As measured, undoped Mn2V2O7 (beta, monoclinic thortveitite-like, C2/m) has a band gap of 1.75 eV (powder, UV-vis diffuse reflectance). We ran HSE06 on a neutral O vacancy defect (Va_O) (4-fold site) in manganese(II) pyrovanadate in #2 (supercell of 66 atoms) (remark: doubtful) and found that its calculated max. energy gap near EF is 0.724 eV.

When Ta2Sn3S7Se3 in Cm is calculated with rev-vdW-DF2, the formation energy per atom is -0.7 eV per atom.

We ran PBEsol on P substituting for O (P_O) (4-fold site) in calcium metagermanate perovskite in #62 (1/24 substitution) and found that its net spin magnetic moment per cell is 1 μB and its maximum local spin moment is 0.392 μB.

When Si substituting for Ge (Si_Ge) in Sc₃GeTe₂ in #15 (1/6 substitution) is calculated with MACE-MPA-0 (machine-learned potential), the energy of substitution is 0.3 eV.

Experimentally, bulk LaSF (P4/nmm) has an optical gap of 2.8 eV (at an unstated temperature). We ran HSE06 on a (112̄0) slab of lanthanum sulfofluoride in #187 (8.2 Å thick layer) and found that its calculated bandgap energy is 2.9 eV.

In the lab, Ca2Nb2O7 (phase not stated) shows a band gap of 4.3 eV (powder). We ran evGW0@r2SCAN on calcium pyroniobate in #227 and found that its calculated max. energy gap near EF is 3.491 eV and its calculated highest occupied to lowest unoccupied eigenvalue gap is 3.491 eV.

When a (101̄0) slab of caesium hydride in #194 (18.6 Å thick layer) is calculated with SCAN+rVV10 (remark: doubtful: it includes the strain energy of another functional's geometry), the γ_surf is 0.2 J m⁻².

When a neutral Pt vacancy defect (Vac_Pt) in Y₂PtAl₆Ge₄ in #166 (52-atom supercell, elemental reference states) is calculated with PET-OMat-S (machine-learned potential), the formation enthalpy is 4.2 eV.

When the (010) surface of Hf2Nb2CN2 in Imm2 (11.2 Å film) is calculated with r2SCAN, the electron work function is 3.2 eV.

We ran HSE06 on Au substituting for Nb (Au_Nb) in D022 niobium trialuminide (1/9 substitution) and found that its near-Fermi-level density of states (DOS, window half-width ≈ 0.4 eV) is 0.154 states/eV per atom.

We ran HSE06@PBE on a sheet of AlSe in P63mc (2 layers) and found that its calculated bandgap energy is 2.3 eV.

We ran vdW-DF-cx on the (10-10) surface of Pd6Sn2Si in P-62m (6.0 Å film) and found that its near-Fermi-level density of states (DOS, window half-width ≈ 0.2 eV) is 0.333 states/eV per atom.

When a neutral Zn vacancy (site 2 of 6) in MgZn6Se5Te2 in R3m (42-atom cell, from the pure elements) is calculated with BEEF-vdW (remark: doubtful: it includes the strain energy of another functional's geometry), the formation enthalpy is 1.4 eV.

When S substituting for O (S_O) (site 1 of 4) in HfVO₄ in #12 (1/24 substitution) is calculated with PBEsol (remark: doubtful), the calculated max. energy gap near EF is 1.354 eV.

When the (001) surface of Ag2In in I41/amd (12.6 Å film) is calculated with PBEsol, the γ_surf is 0.8 J m⁻².

We ran HSE06 on the (001) surface of Cu2HfS2Se in C2/m (6.6 Å film) and found that its mean nearest-neighbor separation is 2.352 Å, its slab thickness between the outermost nuclei is 5.426 Å and its shortest interatomic distance is 2.287 Å.

When a (101) slab of LaSc₅Zn₄ in #123 (6.5 Å thick layer) is calculated with HSE06, the electron work function is 3.4 eV.

When Hf substituting for In (Hf_In) (site 1 of 5) in In₅AlAs₂Sb₄ in #6 (1/10 substitution) is calculated with PET-OMat-S (machine-learned potential), the energy of substitution is 0.6 eV.

When a (112̄0) slab of GaSiO₃ in #162 (7.0 Å thick layer) is calculated with r2SCAN, the γ_surf is 1.3 J m⁻².

We ran r2SCAN on Ir₃ZnGa₂ in #123 and found that its formation energy per atom is -0.4 eV per atom.

When a neutral Au-on-Pd antisite defect (Au_Pd) (next to 2 Au and 6 Sn) in Pd₂AuAgSn₄ in #10 (supercell of 32 atoms) is calculated with PBEsol, the near-Fermi-level density of states (DOS, window half-width ≈ 0.4 eV) is 0.353 states/eV per atom.

We ran HSE06 on a (110)-oriented film of PtAuGa₂ (~9 Å thick, indexed on the ordered crystal's axes, outermost Ga replaced by Al) and found that its near-Fermi-level density of states (DOS, window half-width ≈ 0.2 eV) is 0.226 states/eV per atom.

We ran PET-OMat-S (machine-learned potential) on the (001) surface of ZrB12 in Fm-3m (3.7 Å film) and found that its γ_surf is 3.3 J m⁻².

When Rh substituting for Ag (Rh_Ag) in tetragonal silver indium disulfide (25% Rh substitution) is calculated with PBEsol (remark: doubtful: the moment doesn't fit the electron count, so bands are partly filled on this k-mesh), the net spin magnetic moment per cell is 0.566 μB and the maximum local spin moment is 0.290 μB.